AgCuVO4 (Pnma): theory against experiment

### Debye temperature
| source | value | notes |
|---|---|---|
| r²SCAN | 352 K | calculated |
| lab | 342 K | orthorhombic, powder, calorimetric, relaxation calorimetry |